First-principles data

cubic SnNiPtSc (110) (space group No. 216) (6.8 Å film) was studied in r2SCAN meta-GGA, where its calculated band gap equals 0.00 eV. Within r2SCAN meta-GGA, monoclinic IrY2Si2 (010) (space group No. 12) (8.3 Å film) is found to have a calculated band gap of 0.00 eV. Within DFT-LDA, the (010) surface of RbI3 (space group Pnma) (13.1 Å film) is found to have a calculated band gap of 1.87 eV. Within HSE06 hybrid DFT, the (100) surface of W2B3 (space group Imm2) (9.1 Å film) is found to have a calculated band gap of 0.00 eV. A sheet of CaThBr6 (space group Pmma) (1 layer) was studied in HSEsol+SOC (remark: doubtful: a label or description may not fit the structure that was computed), where its calculated band gap equals 3.13 eV. Within HSE06 hybrid DFT, monoclinic SnAg2MgTe3Se (space group No. 8) is found to have a calculated band gap of 0.82 eV. Within HSE06 hybrid DFT, rhombohedral NiFe3 (0001) (space group No. 166) (5.7 Å film) is found to have a calculated band gap of 0.00 eV. monoclinic Ge2Si2C (010) (space group No. 8) (7.2 Å film) was studied in HSE06 hybrid DFT, where its calculated band gap equals 0.64 eV. Within r2SCAN meta-GGA, a (10-10) film of Zr6Ga2Al (about 13 Å thick (on the ordered crystal's own axes), with Si for the outermost Ga) is found to have a calculated band gap of 0.00 eV. cubic Ba2PoMnO6 (space group No. 225) was studied in vdW-DF-C09 (remark: not the ground state), where its calculated band gap equals 1.03 eV. monoclinic Ag8AuPt2 (001) (space group No. 12) (6.1 Å film) was studied in HSEsol, where its calculated band gap equals 0.00 eV. tetragonal Rh2LaSbAs (space group No. 129) was studied in vdW-DF-C09, where its calculated band gap equals 0.00 eV. Within DFT (PBEsol), monoclinic PdIrSi2 (010) (space group No. 11) (5.3 Å film) is found to have a calculated band gap of 0.00 eV. tetragonal Al3ZnNi4 (110) (space group No. 123) (4.0 Å film) was studied in r2SCAN meta-GGA, where its calculated band gap equals 0.00 eV. Within GW (G0W0@r2SCAN), a 2D sheet of hexagonal ZnSnTe2 (space group No. 186) (2 layers) is found to have a calculated band gap of 1.02 eV. Within HISS, orthorhombic InScYN3 (010) (space group No. 59) (7.1 Å film) is found to have a calculated band gap of 2.80 eV. SrIrIn4 (space group Pmma) was studied in r2SCAN meta-GGA, where its calculated band gap equals 0.00 eV. The (100) surface of Cs2CdAsH (space group P21/m) (21.7 Å film) was studied in N12-SX, where its calculated band gap equals 1.31 eV. hexagonal IrRu (space group No. 187) was studied in HSE12s, where its calculated band gap equals 0.00 eV. Within optB88-vdW, hexagonal Cu2BaSi (10-10) (space group No. 194) (3.6 Å film) is found to have a calculated band gap of 0.00 eV. Within DFT (PBEsol), monoclinic VNbCaO6 (space group No. 8) (remark: doubtful: the cells may differ in a second way, such as a distortion that only some of them made, so their differences needn't come from the stated change) is found to have a calculated band gap of 2.58 eV. Measurements on AgLa (Pm-3m) find a band gap of 0 eV (a metal, no gap). Within PBEsol+D3(BJ), CsCl-type AgLa (space group No. 221) is found to have a calculated band gap of 0.00 eV. tetragonal Au2LaCa2 (101) (space group No. 127) (7.6 Å film) was studied in r2SCAN meta-GGA, where its calculated band gap equals 0.00 eV. Experimentally, RuSe2 (pyrite, Pa-3) has an optical gap of 1.0 eV (polycrystal). Within HSE06+D3, monoclinic RuSe2 (space group No. 12) is found to have a calculated band gap of 0.71 eV.